formula; space group; case; functional; remark; result; expt.
manganese(II) bromide (MnBr2); P-3m1; -; HSE06+D3; D3 may have made this false; "lattice constant a 3.821 Å; lattice constant c 6.106 Å"; a = 3.868 Å (CdI2 type)
Li6Rb5B11O22; C2; -; BLYP; -; "lattice constant a 11.945 Å; lattice constant b 7.212 Å; lattice constant c 14.201 Å; cell angle β 108.28 degrees"; -
ilmenite iron(II) titanate; -; -; LAK; -; spin moment of Fe 3.59 μB; ordered moment 4 μB (ilmenite, for Fe)
SrCd2Sb2; P-3m1; -; r2SCAN; -; energy of formation -0.7 eV/atom; -
rubidium tetrachloroaurate (RbAuCl4); C2/c; -; HSE06; -; calculated least direct gap 3.38 eV; -
2-manganese tetraphosphide; P-1; -; r2SCAN+D4; -; spin moment of Mn 0.00 μB; -
roquesite (copper indium sulfide); -; geometry optimized with r2SCAN; HSE06; -; calculated band gap 1.2 eV; band gap 1.5 eV (chalcopyrite)
EuK2GeSe5; P21/c; -; r2SCAN; -; energy of formation -1.2 eV/atom; -
rock-salt magnesium sulfide; -; -; optB88-vdW; without LO-TO splitting; top optical phonon 228 cm-1; highest zone-centre phonon 240 cm⁻¹ (infrared spectroscopy)
sodium peroxide (Na2O2); P-62m; -; HSE06; -; "lattice constant a 6.197 Å; lattice constant c 4.457 Å"; a = 6.22, c = 4.47 Å
pyrophanite (manganese titanate); -; -; BEEF-vdW; -; volume 11 Å³/atom; volume 10.89 Å³/atom (diffraction)
dimorphite (tetraarsenic trisulfide); Pnma; -; HSE06+D3; -; energy of formation -0.1 eV/atom; -
zinc gallate spinel; -; -; revPBE+D3; -; bulk modulus 174 GPa; bulk modulus 233 GPa (spinel)
alpha-iron tetraphosphide; P21/c; geometry optimized with r2SCAN; CAM-B3LYP; -; calculated band gap 4.8 eV; band gap 0.32 eV (monoclinic, 300 K, thermal gap, twice the resistivity activation energy, resistivity vs temperature)
braunite (Mn7SiO12); -; -; r2SCAN+U, at 300 K with vibrations; -; volume 11 Å³/atom; volume 10.38 Å³/atom (diffraction)
wurtzite copper hydride; -; -; vdW-DF-cx; -; "lattice constant a 2.829 Å; lattice constant c 4.532 Å"; a = 2.893, c = 4.614 Å (wurtzite)
cubic ZrO2; Fm-3m; -; r2SCAN+D3; -; volume 11 Å³/atom; volume 10.99 Å³/atom (diffraction)
tetragonal magnesium fluoride; -; geometry optimized with r2SCAN; r2SCANh; -; calculated least direct gap 9.16 eV; band gap 12.2 eV
neodymium scandate (NdScO3); Pnma; -; r2SCAN; -; "lattice constant a 5.794 Å; lattice constant b 8.018 Å"; a = 5.776, b = 8.003, c = 5.576 Å (orthorhombic perovskite, Pnma setting, powder X-ray diffraction, on the paper's own axes)
PbAg7P3S12; P21/c; -; HSE06; it relaxed far from the starting structure; volume 23 Å³/atom; volume 21.37 Å³/atom (293 K, diffraction)
goslarite (ZnSO4·7H2O); -; -; AM05; -; calculated band gap 5.0 eV; -
rhombohedral bismuth ferrite; -; -; LAK; -; volume 13 Å³/atom; volume 12.40 Å³/atom (10 K, diffraction)
L21 SnTiRu2; -; -; vdW-DF2; -; energy of formation -0.4 eV/atom; -
LuAg2; I4/mmm; -; revPBE; -; "lattice constant a 3.710 Å; lattice constant c 9.272 Å"; a = 3.628, c = 9.113 Å (MoSi2 type)
Ti4O7; P-1; -; rev-vdW-DF2; -; "lattice constant a 5.587 Å; lattice constant b 6.898 Å; lattice constant c 7.127 Å; cell angle α 64.23 degrees; cell angle β 71.29 degrees; cell angle γ 75.29 degrees"; a = 5.593 Å (X-ray diffraction, on the paper's own axes)
chalcopyrite silver indium telluride; -; based on the r²SCAN-rVV10 crystal structure; HSE06 with spin-orbit coupling; -; calculated band gap 0.8 eV; band gap 0.96 eV
In3CuK2Se6; C2/c; -; PBE+D3; -; "lattice constant a 11.459 Å; lattice constant b 11.466 Å; lattice constant c 21.348 Å; cell angle β 97.94 degrees"; -
gadolinium hexaboride (GdB6); Pm-3m; -; rev-vdW-DF2; -; "elastic constant C33 466 GPa; elastic constant C44 52.1 GPa; elastic constant C66 52.1 GPa"; C44 42 GPa (single crystal, 200 K, ultrasonic)
CsBi3Se5; Pnma; on the r2SCAN+rVV10 structure; G₀W₀@HSE06; -; calculated band gap 1.7 eV; -
zinc-blende ZnS; -; -; vdW-DF2; -; bulk modulus 59 GPa; bulk modulus 77.1 GPa (sphalerite, 298 K, adiabatic, from single-crystal constants)
orthorhombic yttrium orthoferrite; -; -; r2SCAN+D3; without LO-TO splitting; top optical phonon 633 cm-1; -
cubic Hf3N4; I-43d; -; PBE0; -; volume 11 Å³/atom; volume 10.75 Å³/atom (diffraction)